Calculated properties

HSE06 gives hexagonal Lu(OH)3 a calculated band gap of 5.49 eV. HSE06 gives R-Nb2O5 a cell volume per atom of 13.9 A^3/atom. In experiments on Nb2O5 (C2/m), the volume is 14.64 Å³/atom (diffraction). r2SCAN+rVV10 predicts that Bi9O8Cl11 (P-1) (spin-unpolarized) has a formation enthalpy of -1.43 eV/atom. r2SCAN predicts that La4Cu3ReO12 (R3m) has a cell volume per atom of 15.2 A^3/atom. r2SCAN+rVV10 predicts that (PH4)(HS) (P4/nmm) has a density ρ of 1.48 g/cm³, a ΔE vs. competing phases of 71 meV per atom and an atomization energy per atom of 2.63 eV/atom. HSE06 gives RbPaS3 (Cmcm) a calculated Eg^dir of 2.57 eV. r2SCAN predicts that Sm2VRh3Si4 (C222) has a shear modulus of elasticity of 86 GPa and a Young's modulus E of 216 GPa. r2SCAN gives Mg3Co4Ge4 (Immm) (spin-unpolarized) a calculated band gap of 0.00 eV. r2SCAN gives CrVS4 (C2/m) a cell volume per atom of 21.8 A^3/atom. HSE06 predicts that ordered WTe1.5Se0.5 (R3m) has a calculated Eg^dir of 1.39 eV. GW (G0W0@r2SCAN) predicts that MgBeSiO4 (I-4) (start: r²SCAN) has a calculated band gap of 8.69 eV. r2SCAN gives Tl2Cd2Te3 (P63/mmc) a formation enthalpy of -0.41 eV/atom. diffusion Monte Carlo on cohesion (with LDA's fixed nodes, against r2SCAN) predicts that cubic antiperovskite Ca3AsN has a ΔE_coh (DMC − DFT) of -0.21 eV/atom. r2SCAN+U gives SrMnFe3O7 (Cc) a maximum atomic magnetic moment μ_max of 3.92 μB, a volume magnetization μ0M of 0.00 T and a ferromagnetic stabilization energy relative to the lowest competing magnetic order of -240 meV per magnetic atom. r2SCAN+rVV10 gives Gd2CuO2N (Immm) a cell volume per atom of 14.5 A^3/atom. r2SCAN predicts that ordered Hf0.5Zr0.5S (P-6m2) (spin-unpolarized) has a cell volume per atom of 17.5 A^3/atom. r2SCAN+rVV10 predicts that CsGaI4 (I-4) has a density ρ of 4.55 g/cm³, a ΔE vs. competing phases of -77 meV per atom and an atomization energy per atom of 2.64 eV/atom. r2SCAN+rVV10 gives CdC6I2 (R-3m) a formation enthalpy of -0.23 eV/atom. PBE gives Ta7Ge (Im-3m) a formation enthalpy of -0.06 eV/atom. r2SCAN+rVV10 predicts that Cs2MnFeAs2 (P-4m2) has a formation enthalpy of -0.46 eV/atom. PBE gives AlSbO4 (P21/c) a density ρ of 5.52 g/cm³, a ΔE vs. competing phases of 8 meV per atom and an atomization energy per atom of 5.13 eV/atom. HSE06 gives alpha-Li3N a calculated Eg^dir of 2.27 eV, a density ρ of 1.35 g/cm³ and a ΔE vs. competing phases of -265 meV per atom. Experiment gives it a density of 1.3 g/cm³. r2SCAN+rVV10 predicts that KMg2Zn2P3 (R-3m) has a net magnetic moment μ of 0.00 μ_B/atom. PET-OMat, on slabs that it relaxed and DFT didn't predicts that KO3 (I4/mcm) has a weighted surface energy of the Wulff shape (slabs relaxed by MLIP only) of 0.16 J m-2, an area fraction of the dominant facet family in the Wulff shape (slabs relaxed by MLIP only) of 73 %, a Wulff shape flatness (slabs relaxed with an MLIP only) of 1, an equilibrium morphology elongation from slabs optimized solely with a machine-learned force field of 1.12 and an ECS sphericity from surface slabs optimised with an ML potential alone of 0.94.